Computed values

Formula, Symmetry, Case, experiment, Method, Remark, Result
WRuIrCo, Pmmm, -, -, DFT (r2SCAN), -, crystal density 16.59 g/cm3; average distance from each atom to its closest neighbor 2.643 Å; a-axis lattice constant 3.715 Å; unit cell dimension b 3.761 Å; c 3.840 Å; average of the 12 shortest interatomic distances from the W site 2.667 Å
SnPbSi₆, R3m, -, -, DFT-PBE, -, polycrystalline shear modulus in the Voigt-Reuss-Hill approximation 39.93 GPa; polycrystalline Young's modulus (Hill) 99.40 GPa; C11 126.0 GPa; C12 39.89 GPa; C13 32.67 GPa; C33 122.1 GPa
ZrPb3S4Se4, P3m1, on the lattice of ZrSn3S4Se4, -, DFT-PBE, -, calculated energy band gap 0.00 eV
ScLa₂AlO₆, R3, -, -, HSE03, -, calculated minimum direct band gap 5.337 eV
KPdS₆I, P312, -, -, MACE-MPA-0 (machine-learned potential), -, bulk modulus B_0 18 GPa
Ga₃P₂As, Imm2, -, -, HSE06@PBE, -, calculated minimum direct band gap 2.218 eV
AlBN₂, P6̄m2, -, -, optB86b-vdW, -, V/N 11.1 Å³/atom
IrCoNi₂Si₄, Pm, "biaxial ε_∥ = +1.2%, (001) plane", -, PET-MAD-S 1.6 (machine-learned potential), -, V/N 12.6 Å³/atom
PbZnS₂, I4/mcm, -, -, DFT (r2SCAN), -, V/N 21.0 Å³/atom
Co4AgCu3, I4/mmm, +2.4% uniaxial strain along [001], -, DFT-PBE, doubtful, stress along the uniaxial loading direction (positive for tension) 3.056 GPa
Zn₂SSe, P4̄m2, "biaxial ε_∥ = +2%, (001) plane", -, GW (G0W0 from PBE), -, calculated minimum direct band gap 2.182 eV
high-temperature V₃O₅, C2/c, "biaxial ε_∥ = -2%, (001) plane", -, DFT-PBEsol, doubtful, strain energy 6.760 meV atom⁻¹
gamma-TiAl, P4/mmm, "+2% strain along [100], no Poisson relaxation", -, MACE-MPA-0 (machine-learned potential), -, strain energy 4.373 meV atom⁻¹; stress along the uniaxial loading direction (positive for tension) 4.215 GPa
Ta₂NbMoP₄, P3m1, -, -, rSCAN, doubtful: it includes the strain energy of another functional's geometry, ΔH_f -0.96 eV/atom
Pt₈GeSi₃, P2/m, "biaxial ε_∥ = +0.5%, (001) plane", -, DFT-PBEsol, -, a-axis lattice constant 4.122 Å; unit cell dimension b 5.600 Å; c 8.162 Å; crystal density 15.19 g/cm3; average distance from each atom to its closest neighbor 2.456 Å; shortest Si–X distance (X in the first shell) 2.433 Å
Ni₃Te₂, P2₁/m, "biaxial ε_∥ = -0.5%, (001) plane", -, DFT-PBEsol, -, "D(E) averaged from about 0.2 eV below to about 0.2 eV above E_F 0.812 states/eV per atom; strain energy 0.519 meV atom⁻¹; average in-plane normal stress (+ tensile, − compressive) -0.858 GPa"
RuNi, R3̄m, "biaxial ε_∥ = +1%, (0001) plane", -, DFT-PBEsol, -, "D(E) averaged from about 0.2 eV below to about 0.2 eV above E_F 1.351 states/eV per atom; average electron speed at the Fermi level 3.657 10⁵ m/s; strain energy 4.341 meV atom⁻¹; average in-plane normal stress (+ tensile, − compressive) 5.878 GPa"
SrZrO₃, Cm, -, SrZrO3 (Pnma): volume = 13.79 Å³/atom (diffraction), DFT-PBE, -, V/N 15.4 Å³/atom
B₂NP, P3m1, [0001] axis strained uniaxially by +3%, -, DFT-PBEsol, -, strain energy 14.79 meV atom⁻¹; stress along the uniaxial loading direction (positive for tension) 17.66 GPa
LiZnP, F-43m, "+1% uniaxial strain along [001], other dimensions held", unstrained LiZnP (F-43m): highest zone-centre phonon = 363 cm⁻¹ (Raman scattering), DFT-PBEsol, without LO-TO splitting, top zone-centre optical mode 376 cm⁻¹
MgHf2O5, Cmcm, at 5 GPa, -, DFT (LDA), -, m_e* 1.49 mₑ
HfSiO₄, F4̄3m, -, -, DFT-PBE, -, calculated minimum direct band gap 4.766 eV
HfC, P63/mmc, on the lattice of HfN, -, DFT (LDA), doubtful, average electron speed at the Fermi level 4.649 10⁵ m/s
TiMoC₂, R3̄m, -, -, DFT-PBE, -, D(E) averaged from about 0.2 eV below to about 0.2 eV above E_F 0.325 states/eV per atom; average electron speed at the Fermi level 5.349 10⁵ m/s
Pd₅NiTe₆, P3̄m1, -, -, PET-OMat-S (machine-learned potential), -, V/N 21.4 Å³/atom
Ir₂ZnSi₂, P3̄m1, "biaxial ε_∥ = +0.5%, (0001) plane", -, optB88-vdW, -, D(E) averaged from about 0.2 eV below to about 0.2 eV above E_F 0.316 states/eV per atom
rocksalt AgCl, -, [001] axis strained uniaxially by +0.8%, unstrained AgCl (Fm-3m): volume = 21.33 Å³/atom (diffraction), GFN1-xTB (tight binding), -, V/N 21.8 Å³/atom
MgGeN₂, R3̄m, -, -, PET-MAD-S 1.6 (machine-learned potential), -, bulk modulus B_0 208 GPa
fcc Cu, -, -, volume = 11.81 Å³/atom (diffraction), BLYP, -, V/N 12.6 Å³/atom
α-GaPO₄, -, "biaxial ε_∥ = -1.2%, (0001) plane", -, DFT-PBE, doubtful, reciprocal of the direction-averaged inverse hole effective mass 8.297 mₑ
SrTiO₃, P4mm, "biaxial ε_∥ = +1.6%, (001) plane", "unstrained SrTiO3 (cubic perovskite, Pm-3m): highest zone-centre phonon = 546.1 cm⁻¹ (single crystal, 300 K, FTIR reflectivity)", DFT (r2SCAN), without LO-TO splitting, top zone-centre optical mode 536 cm⁻¹
InGaAsSb, Pmm2, "biaxial ε_∥ = +1.5%, (001) plane", -, PET-MAD-S 1.6 (machine-learned potential), -, wavenumber of the lowest-lying optical phonon at the Brillouin zone centre (negative if imaginary) 58.66 cm⁻¹